Computed values

tetragonal Co2NiCu [I4/mmm] by EAM (force field) → shear modulus (Hill average) 68.70 GPa, Young's modulus (Hill average) 181.4 GPa, elastic constant C11 217.8 GPa, elastic constant C12 146.0 GPa, elastic constant C13 143.4 GPa, elastic constant C33 214.1 GPa
La2MoO6 [P-31m] by PET-OMat-S (machine-learned potential) → shear modulus (Hill average) 41.49 GPa, Young's modulus (Hill average) 113.4 GPa, elastic constant C11 218.2 GPa, elastic constant C12 147.9 GPa, elastic constant C13 99.65 GPa, elastic constant C33 172.7 GPa
zinc-blende cadmium oxide by PBE+D4 (remark: doubtful) → shear modulus (Hill average) 13.44 GPa, Young's modulus (Hill average) 38.57 GPa, elastic constant C11 104.1 GPa, elastic constant C12 94.89 GPa, elastic constant C44 26.51 GPa, Poisson's ratio (Hill average) 0.434
monoclinic LiAlW2O8 [P2] by PET-OMAD-S (machine-learned potential) → shear modulus (Hill average) 63.86 GPa, Young's modulus (Hill average) 166.6 GPa, Poisson's ratio (Hill average) 0.304, longitudinal speed of sound in a polycrystal 5.637 km/s, transverse speed of sound in a polycrystal 2.990 km/s, elastic Debye temperature 457.8 K
tetragonal ZrSnC2 [P-4m2] by MACE-MPA-0 (machine-learned potential) → shear modulus (Hill average) 23.72 GPa, Young's modulus (Hill average) 65.99 GPa, elastic constant C11 175.1 GPa, elastic constant C12 53.72 GPa, elastic constant C13 92.23 GPa, elastic constant C33 101.3 GPa
rhombohedral Li4Ru3NiO8 [R-3m] by PET-OMat-S (machine-learned potential) → shear modulus (Hill average) 44.87 GPa, Young's modulus (Hill average) 118.3 GPa, elastic constant C11 171.2 GPa, elastic constant C12 80.92 GPa, elastic constant C13 69.88 GPa, elastic constant C33 195.9 GPa
cubic Nb6GaPb [Pm-3] by MACE-MPA-0 (machine-learned potential) → shear modulus (Hill average) 62.18 GPa, Young's modulus (Hill average) 160.7 GPa, elastic constant C11 220.6 GPa, elastic constant C12 83.38 GPa, elastic constant C44 58.23 GPa, Poisson's ratio (Hill average) 0.292
orthorhombic NbOSe [Cmmm] by SevenNet-0 (machine-learned potential) → shear modulus (Hill average) 45.68 GPa, Young's modulus (Hill average) 122.4 GPa
zinc-blende gallium phosphide by AM05 → shear modulus (Hill average) 54.01 GPa, Young's modulus (Hill average) 133.2 GPa, elastic constant C11 134.6 GPa, elastic constant C12 57.27 GPa, elastic constant C44 67.57 GPa; vs measured: shear modulus = 56 GPa (polycrystal, 298 K), Young's modulus = 140 GPa, C11 = 140.5 GPa (quoted from Yogurtcu et al. 1981), C12 = 62 GPa, C44 = 70.33 GPa (single crystal, 300 K)
orthorhombic Te2SO9 [Cmmm] by SevenNet-0 (machine-learned potential) → shear modulus (Hill average) 97.50 GPa, Young's modulus (Hill average) 228.0 GPa, Poisson's ratio (Hill average) 0.169, longitudinal speed of sound in a polycrystal 7.430 km/s, transverse speed of sound in a polycrystal 4.688 km/s, elastic Debye temperature 645.8 K
monoclinic RuNiSi2 [P2_1] by SevenNet-l3i5 (machine-learned potential) → shear modulus (Hill average) 62.31 GPa, Young's modulus (Hill average) 170.4 GPa
Zn2SnSiO6 [R3] by SevenNet-l3i5 (machine-learned potential) → shear modulus (Hill average) 31.40 GPa, Young's modulus (Hill average) 87.03 GPa, elastic constant C11 288.6 GPa, elastic constant C12 126.4 GPa, elastic constant C13 46.32 GPa, elastic constant C33 184.8 GPa
monoclinic ordered Al0.25In0.75Sb0.5As0.5 [Pm] by PET-OMAD-S (machine-learned potential) → shear modulus (Hill average) 23.42 GPa, Young's modulus (Hill average) 60.68 GPa
FeCoPdNi [Pmmm] by EAM (force field) → shear modulus (Hill average) 52.63 GPa, Young's modulus (Hill average) 141.9 GPa, Poisson's ratio (Hill average) 0.348, longitudinal speed of sound in a polycrystal 4.888 km/s, transverse speed of sound in a polycrystal 2.361 km/s, elastic Debye temperature 342.2 K
cubic yttrium phosphide [Fm-3m] by PET-OMat-S (machine-learned potential) → shear modulus (Hill average) 56.14 GPa, Young's modulus (Hill average) 137.2 GPa, elastic constant C11 192.7 GPa, elastic constant C12 27.19 GPa, elastic constant C44 43.10 GPa
rhombohedral ordered AgTa0.5Nb0.5O3 [R-3] by MACE-MPA-0+D3(BJ) (machine-learned potential) → shear modulus (Hill average) 68.93 GPa, Young's modulus (Hill average) 183.4 GPa, elastic constant C11 288.7 GPa, elastic constant C12 120.9 GPa, elastic constant C13 136.3 GPa, elastic constant C33 258.3 GPa
chalcopyrite CdSnAs2 [I-42d] by DFT (r2SCAN) → shear modulus (Hill average) 25.69 GPa, Young's modulus (Hill average) 66.76 GPa, elastic constant C11 77.87 GPa, elastic constant C12 44.24 GPa, elastic constant C13 44.78 GPa, elastic constant C33 75.95 GPa; vs measured: Young's modulus = 75 GPa
tetragonal KMnAs [P4/nmm] by PET-OMat-S (machine-learned potential) → shear modulus (Hill average) 12.58 GPa, Young's modulus (Hill average) 24.04 GPa, Poisson's ratio (Hill average) -0.045, longitudinal speed of sound in a polycrystal 2.486 km/s, transverse speed of sound in a polycrystal 1.795 km/s, elastic Debye temperature 200.4 K
monoclinic MgNiSe2 [Cm] by PET-OMat-S (machine-learned potential) → shear modulus (Hill average) 12.66 GPa, Young's modulus (Hill average) 34.90 GPa
FeSi-type RuSi [P213] by DFT (PBE) → shear modulus (Hill average) 100.6 GPa, Young's modulus (Hill average) 259.9 GPa, elastic constant C44 135.4 GPa, transverse speed of sound in a polycrystal 3.528 km/s, elastic Debye temperature 495.1 K
Sr2FeBiO6 [P4/mmm] by SevenNet-l3i5 (machine-learned potential) → shear modulus (Hill average) 70.41 GPa, Young's modulus (Hill average) 177.4 GPa, elastic constant C11 257.0 GPa, elastic constant C12 57.91 GPa, elastic constant C13 67.24 GPa, elastic constant C33 211.3 GPa
rock-salt TlBr [Fm-3m] by PBE+SOC → shear modulus (Hill average) 6.42 GPa, Young's modulus (Hill average) 17.03 GPa, elastic constant C11 34.54 GPa, elastic constant C12 7.35 GPa, elastic constant C44 3.67 GPa; vs measured: TlBr (Pm-3m): shear modulus = 8.7 GPa, Young's modulus = 23 GPa
rhombohedral ScYAl2O6 [R3] by MACE-MPA-0 (machine-learned potential) → shear modulus (Hill average) 95.99 GPa, Young's modulus (Hill average) 239.9 GPa, elastic constant C11 352.1 GPa, elastic constant C12 150.1 GPa, elastic constant C13 78.37 GPa, elastic constant C33 202.0 GPa
orthorhombic ordered Sn0.5Si0.5O2 [Cmmm] by rigid-ion Morse (force field) → shear modulus (Hill average) 118.3 GPa, Young's modulus (Hill average) 308.2 GPa, Poisson's ratio (Hill average) 0.302, longitudinal speed of sound in a polycrystal 8.489 km/s, transverse speed of sound in a polycrystal 4.522 km/s, elastic Debye temperature 696.3 K
monoclinic Ge3CO8 [C2], on the lattice of Si3CO8 by DFT (PBEsol) → shear modulus (Hill average) 31.83 GPa, Young's modulus (Hill average) 77.57 GPa
Sn2GeSi5 [Cm] by DFT-LDA → shear modulus (Hill average) 49.88 GPa, Young's modulus (Hill average) 123.0 GPa
tetragonal Fe2Pt3Pd3 [P4mm] by PET-OMat-S (machine-learned potential) → shear modulus (Hill average) 73.64 GPa, Young's modulus (Hill average) 193.3 GPa, elastic constant C11 232.8 GPa, elastic constant C12 144.6 GPa, elastic constant C13 140.5 GPa, elastic constant C33 230.1 GPa
Cr3Si-type Nb3Si by SevenNet-l3i5 (machine-learned potential) → shear modulus (Hill average) 83.76 GPa, Young's modulus (Hill average) 219.1 GPa, elastic constant C11 331.1 GPa, elastic constant C12 119.7 GPa, elastic constant C44 71.67 GPa, Poisson's ratio (Hill average) 0.308
trigonal Al3PAsSb [P3m1], on the lattice of Ga3PAsSb by DFT (PBEsol) → shear modulus (Hill average) 36.41 GPa, Young's modulus (Hill average) 93.54 GPa, elastic constant C11 127.3 GPa, elastic constant C12 46.87 GPa, elastic constant C13 40.83 GPa
rhombohedral CuCoSeTe [R3m] by PET-OMat-S (machine-learned potential) → shear modulus (Hill average) 20.14 GPa, Young's modulus (Hill average) 55.92 GPa, elastic constant C11 121.3 GPa, elastic constant C12 65.73 GPa, elastic constant C13 70.68 GPa, elastic constant C33 97.30 GPa
MgAg2In [Fm-3m] by PET-OMat-S (machine-learned potential) → shear modulus (Hill average) 15.74 GPa, Young's modulus (Hill average) 43.89 GPa, elastic constant C11 72.58 GPa, elastic constant C12 67.59 GPa, elastic constant C44 41.28 GPa, Poisson's ratio (Hill average) 0.394
tetragonal La2FeCoSi2 [P-4m2] by PET-OMat-S (machine-learned potential) → shear modulus (Hill average) 47.56 GPa, Young's modulus (Hill average) 116.8 GPa, elastic constant C11 181.6 GPa, elastic constant C12 49.71 GPa, elastic constant C13 28.88 GPa, elastic constant C33 98.74 GPa